Computed values

Within r2SCAN+D3(BJ), C29H23OP (Cc) (at 0.5 GPa) is found to have a lowest Γ-point phonon frequency excluding acoustic modes (imaginary reported as negative) of 31.90 cm^-1.
YScCu2Te4 (P2/m, No. 10) was studied in MACE-MPA-0+D3(BJ) (machine-learned potential), where its G_H equals 23.39 GPa, its VRH-averaged elastic modulus E equals 60.19 GPa, its isotropic Poisson ratio (VRH) equals 0.287, its polycrystalline longitudinal sound velocity equals 3.553 km/s, its v_t (polycrystal) equals 1.943 km/s and its θ_D from the mean sound velocity equals 218.2 K.
Within GGA-PBEsol, LaGeBi2 (P4/mmm, No. 123) is found to have a lowest Γ-point phonon frequency excluding acoustic modes (imaginary reported as negative) of 68.43 cm^-1.
Within r²SCAN, NbMo2SiN2 (P4mm, No. 99) is found to have a mean atomic volume of 12.3 A^3/atom.
Within r²SCAN, ScNi3Si2 (P6/mmm) (on the lattice of YNi3Si2) is found to have a DOS within ~0.2 eV of E_F of 0.680 states/eV per atom and a largest single-site spin moment (m_max) of 0.001 Bohr magnetons.
RbCuC2 (P4_2/mmc, No. 131) was studied in r²SCAN, where its bulk modulus equals 31 GPa.
Within r²SCAN, Pd6Au5Ag (P2/m, No. 10) is found to have a heat of formation of -0.10 eV/atom.
In experiments on C5FeO5 (C2/c) at ambient pressure, the volume is 16.01 Å³/atom (diffraction). Within MACE-MPA-0+D3(BJ) (machine-learned potential), C5FeO5 (C2/c, No. 15) (at 4 GPa) (remark: doubtful: it relaxed to a cell whose proportions differ from the given one's by over 8%) is found to have a mean atomic volume of 13.3 A^3/atom.
Within HSE, TiMnSb (P4/nmm, No. 129) (remark: doubtful: it includes the strain energy of another functional's geometry) is found to have a heat of formation of 0.18 eV/atom.
Within PET-OMAD-S (machine-learned potential), Sc2InGa2N5 (P1) is found to have an energy relative to the C2/m ordering of 1.282 meV/atom.
Within PET-MAD-S 1.6 (machine-learned potential), Fr2PdF5 (P4/mmm) (+1% biaxial strain in the (001) plane, other dimensions held) is found to have an E_strained − E_unstrained of 0.786 meV/atom and an average in-plane stress (tensile positive) of 0.573 GPa.
C8O4S2 (Pnnm, No. 58) (in the C8O4Se2 lattice) was studied in HLE17, where its computed direct gap E_g,dir equals 1.906 eV.
Within mBJ, CdZn4S2Se3 (R3m, No. 160) (+1.2% (0001) biaxial strain) is found to have a computed direct gap E_g,dir of 2.716 eV.
Nb3Ni2Si3Ge (Cm, No. 8) was studied in HSE, where its heat of formation equals -0.56 eV/atom.
K2Cd2STeSe (Cm, No. 8) was studied in GGA-PBEsol, where its effective mass of electrons equals 0.19 m0.
Within B3PW91, B4BiAsSb2 (Amm2) (+0.8% biaxial strain in the (001) plane) is found to have a strong optical absorption onset E_onset at 10 μm⁻¹ of 3.519 eV, a R(589 nm) of 29.33 %, a real refractive index (589 nm) of 3.362, an extinction coefficient k at 589 nm of 0.033, a real refractive index (193 nm) of 2.726 and an extinction coefficient k at 193 nm of 3.519.